{"compound": "InS₃Sc", "space_group": "Cmc2₁", "method": "r²SCAN+rVV10, without spin-orbit coupling, over all directions", "mean electron effective mass [m_e]": 1.15}
{"compound": "CdPo (cadmium polonide)", "space_group": "F-43m", "method": "r²SCAN", "formation energy [eV/atom]": -0.4}
{"compound": "Cu₂GaY₃", "space_group": "Cmcm", "method": "r²SCAN+rVV10", "density [g/cm³]": 5.82, "energy above competing phases [meV/atom]": 40, "cohesive energy [eV/atom]": 4.43, "states at Fermi level [per eV per atom]": 0.74}
{"compound": "Cu₃NdS₃(21-31) surface", "space_group": "P-31m", "method": "r²SCAN", "surface energy [J/m2]": 0.5}
{"compound": "Ga₅Mn₂Y", "space_group": "I4/mmm", "method": "r²SCAN", "formation energy [eV/atom]": -0.4}
{"compound": "GaNaP", "space_group": "C2/m", "method": "r²SCAN+rVV10", "bulk modulus [GPa]": 45}
{"compound": "Ti5Al2C2N", "space_group": "R-3m", "system": "(0001) surface", "method": "r²SCAN", "surface energy [J/m2]": 2.2}
{"compound": "La3Zn11", "space_group": "Immm", "method": "r²SCAN+rVV10", "formation energy [eV/atom]": -0.3}
{"compound": "AlHf₄N₃(10-11) surface", "space_group": "P6₃/mmc", "method": "r²SCAN", "surface energy [J/m2]": 2.1}
{"compound": "Fe3Ni5", "space_group": "I4/mmm", "method": "r²SCAN", "shear modulus [GPa]": 96, "Young's modulus [GPa]": 250}
{"compound": "NbS₄W", "space_group": "Pm", "method": "r²SCAN+rVV10", "barrier to sliding [meV/Å²]": 1.88, "barrier to sliding, at the harder gap if there are two [meV/Å²]": 1.88}
{"compound": "BiSc₄Se₂", "space_group": "Cmcm", "method": "r²SCAN", "computed band gap [eV]": 0.0}
{"compound": "CdO₆Sb₂", "space_group": "P-31m", "method": "HSE", "computed least direct gap [eV]": 3.79, "computed band gap with spin-orbit coupling [eV]": 3.49, "expt.": "band gap 3.48 eV (powder, diffuse reflectance)"}
{"compound": "inverse perovskite InNTi₃(310) surface", "method": "r²SCAN+rVV10", "work function [eV]": 3.8}
{"compound": "Bi₁₂In₃O₂₈Ti(010) surface", "space_group": "P1", "method": "r²SCAN", "surface energy [J/m2]": 0.6}
{"compound": "Li5AlSi2O8", "space_group": "C2", "method": "r²SCAN", "volume [Å³/atom]": 10}